HoRhIn (P-62m): calculated and measured properties

Volume. Calculations give 20.76 Å³/atom with r2SCAN meta-GGA and 20.25 Å³/atom with GGA-PBEsol. In the lab it is 20.72 Å³/atom (diffraction).